DFT results

MgS2Se2Ta2 (space group Pnnm, no. 58) by SOGGA → shear modulus (Hill average) 54.87 GPa, Young's modulus (Hill average) 136.0 GPa, highest zone-centre vibration of the computed cell 428.4 cm⁻¹, energy of mixing from MgTa2S4 and MgTa2Se4 in the Pnnm structure 7.546 meV/atom, Poisson's ratio (Hill average) 0.239, longitudinal speed of sound in a polycrystal 4.559 km/s
Ni3Sr2, (110) surface slab, ~9 Å thick, outermost Sr replaced by Ca by DFT-PBEsol → mean distance to the nearest neighbour 2.523 Å, height between the outermost atoms 7.862 Å, distance from a replaced site to the nearest atom of the rest of the film 2.702 Å
AgInO8Se2 (space group C2/m, no. 12), fluorine at the oxygen position (site 2 of 3), substitution level 1/32 by DFT-HSE06 → lattice constant a 8.645 Å, lattice constant b 5.590 Å, lattice constant c 7.551 Å, mean distance from the doped site to its nearest neighbour 1.938 Å, change in volume per atom -2.584 %
Cd2Cl6Mg, neutral chlorine monovacancy (next to 3 Cd) in a sheet, 27-atom simulation cell by r2SCAN+D4 (remark: doubtful) → electron affinity 4.7 eV
ordered SrTe0.5S0.5 (space group P4/mmm, no. 123) by DFT-PBEsol → highest zone-centre vibration of the computed cell 170.6 cm⁻¹, energy of mixing from SrTe and SrS in the Fm-3m structure 101.2 meV/atom
MgAl2O4 spinel (space group Fd-3m) by SG4 → volume 9 Å³/atom; vs measured: volume = 9.42 Å³/atom (diffraction)
YZr2Pd9 (space group P4/mmm), neutral Pd vacancy (site 2 of 4), 24-atom cell, from the pure elements by MS-PBEl → formation energy 2.3 eV
Mg2NiCu (space group Fm-3m), Au substituting for Cu, 1 in 8 by SCAN+rVV10 → density of states within about 0.4 eV of the Fermi level 0.435 states/eV per atom
(100)-oriented As3Pd4Sr2 surface (space group I-4m2, no. 119), 6.4 Å thick film by r2SCAN+D3(BJ)-ATM → surface energy 1.3 J/m2
rocksalt NTi by PBEsol+DMFT → largest lasting moment of a d shell in the paramagnet 0.067 μB, largest instantaneous moment of a d shell 1.426 μB
(10-11)-oriented F6Mn2Sr surface (space group P-31m, no. 162), 14.0 Å thick film by DFT-PBEsol → surface energy 0.4 J/m2
Al3TeSe3 (space group Pm) by rev-vdW-DF2 → mean distance from Se to its 3 nearest neighbours 2.557 Å, mean distance from Te to its 3 nearest neighbours 2.724 Å
(100)-oriented Al8Mo3 surface (space group C2/m, no. 12), 4.5 Å thick film by PET-MAD-S 1.6 (machine-learned potential) → surface energy 2.2 J/m2
AlY2Zn (space group P4/mmm, no. 123), neutral hydrogen interstitial, 32-site supercell, all Δμ = 0 relative to the elemental phases by PET-OMat-S (machine-learned potential) → formation energy -0.3 eV
Fe3Ni20B6 (space group Fm-3m), neutral B-on-Ni antisite (12-fold site), 29-atom cell, from the pure elements by PET-OMat-S (machine-learned potential) → formation energy 1.4 eV
AlGaTi (space group I4_1/amd, no. 141) by PBEsol+DMFT → calculated band gap 0.0 eV
Pt3Te8Ti (space group P-3m1, no. 164) by DFT-r2SCAN → density of states within about 0.4 eV of the Fermi level 0.505 states/eV per atom
(101)-oriented FeZn surface (space group P4/mmm, no. 123), 10.5 Å thick film by DFT-HSE06 → calculated band gap 0.0 eV
(010)-oriented C5Ta4Ti surface (space group Immm, no. 71), 4.4 Å thick film by DFT-r2SCAN → work function 3.2 eV
BaSn2Te3 (space group P-3m1) by DFT-PBEsol → bulk modulus 41 GPa
(100)-oriented Cu2GaPt5 surface (space group Pbam, no. 55), 13.4 Å thick film by BEEF-vdW → density of states within about 0.2 eV of the Fermi level 0.656 states/eV per atom
(010)-oriented GdSi surface (space group Pnma, no. 62), 5.8 Å thick film by DFT-HSE06 → calculated band gap 0.0 eV
InSSbTe2 (space group Pm, no. 6) by r2SCAN+D3(BJ) → mean electron effective mass 0.22 m_e
orthorhombic LaO3Ti, strontium at the lanthanum position, substitution level 1/8 by DFT-r2SCAN → lattice constant a 5.577 Å, lattice constant b 7.882 Å, lattice constant c 5.563 Å, mean distance from the doped site to its 8 nearest neighbours 2.671 Å, change in volume per atom -0.474 %
Ag2La5Zn (space group I4/mcm, no. 140), neutral zinc monovacancy, 32-atom simulation cell by DFT-r2SCAN → mean outward shift of the defect site's first shell of neighbours -0.123 Å, largest shift of a host atom 1.036 Å
YCo2Ga2 (space group Cmme), Ti substituting for Y, 1 in 6 by DFT-r2SCAN → substitution energy 1.7 eV
Bi2Pd4Sb2Sr3 (space group P-3m1, no. 164), neutral palladium monovacancy (8-fold site), 44-site supercell, all Δμ = 0 relative to the elemental phases by DFT-HSE06 (remark: doubtful: it includes the strain energy of another functional's geometry) → formation energy 1.1 eV
Sr2Zn4InAl3 (space group P-4m2), neutral Sr interstitial, 30-atom cell, from the pure elements by r2SCAN+D3(BJ)-ATM (remark: doubtful) → formation energy 3.4 eV
PdPt2Ti2 (space group P4/mbm, no. 127) by MACE-MPA-0 (machine-learned potential) → bulk modulus 165 GPa
AlIn3N6Sc2 (space group P31m, no. 157) by DFT-PBEsol → density 5.346 g/cm³, mean distance to the nearest neighbour 2.020 Å, lattice constant a 6.000 Å, lattice constant c 5.434 Å, mean distance from Al to its 4 nearest neighbours 1.922 Å, mean distance from Sc to its 4 nearest neighbours 2.120 Å
I5Li2Mn (space group Cm, no. 8), neutral iodine monovacancy (site 1 of 4), 32-atom simulation cell by DFT-r2SCAN → calculated widest gap near the Fermi level 1.149 eV, calculated gap between filled and empty levels 0.000 eV
(100)-oriented ordered Mg0.2Cd0.4Hg0.4S surface (space group I-4m2, no. 119), 6.2 Å thick film by HISS+SOC → ionization energy 6.5 eV